First-principles data

delafossite ScCuO₂ in R-3m, No. 166 by r²SCAN+rVV10 => calculated min. direct gap 2.44 eV; vs observed: optical gap 3.88 eV (3-layer polytype, powder, UV-vis absorption spectra)